When KLaW2O8 (I-4) is calculated with r²SCAN, the total magnetic moment per atom is 0.0 μB per atom. We ran r²SCAN+D4 on Li2AuCl3 (R-3m, rhombohedral) and found that its mass per unit volume is 4.52 g cm⁻³ and its energy relative to the most stable decomposition products is 17 meV/atom. We ran r²SCAN on 1T-CrTe2 (P-3m1, trigonal) (remark: the magnetic order is undecided) and found that its total magnetic moment per atom is 0.9 μB per atom. Experiment gives it a saturation moment per atom of 0.7 μB (magnetisation). We ran r²SCAN on Li8SnSi (P4/m, tetragonal) and found that its shear modulus μ is 17 GPa and its elastic modulus (E) is 42 GPa. We ran HSE06 on BaSr2Al2HfO8 (P-3) and found that its heat of formation is -3.2 eV/atom. We ran r²SCAN+rVV10 on CsBOS (Pnma) and found that its average volume per atom is 23 Å³/atom. When LiCa2Ag (Fm-3m, cubic) is calculated with PBE, the average volume per atom is 27 Å³/atom. We ran r²SCAN on ZrMnNi2Sb2 (I-42d) and found that its mass per unit volume is 7.64 g cm⁻³, its energy relative to the most stable decomposition products is -21 meV/atom and its cohesive energy is 4.48 eV/atom. We ran r²SCAN on Co2H (I4_1/amd, tetragonal) and found that its mass per unit volume is 8.50 g cm⁻³, its energy relative to the most stable decomposition products is 112 meV/atom, its cohesive energy is 3.82 eV/atom and its DOS(EF) is 0.71 per eV per atom. When CsHoF4 (P4/mmm) is calculated with r²SCAN+rVV10, the heat of formation is -4.0 eV/atom. When AuP (I41/acd) is calculated with HSE06, the calculated band gap is 0.4 eV. When Ta2W5C2 (I4/mmm, tetragonal) is calculated with r²SCAN, the shear modulus μ is 159 GPa and the elastic modulus (E) is 409 GPa.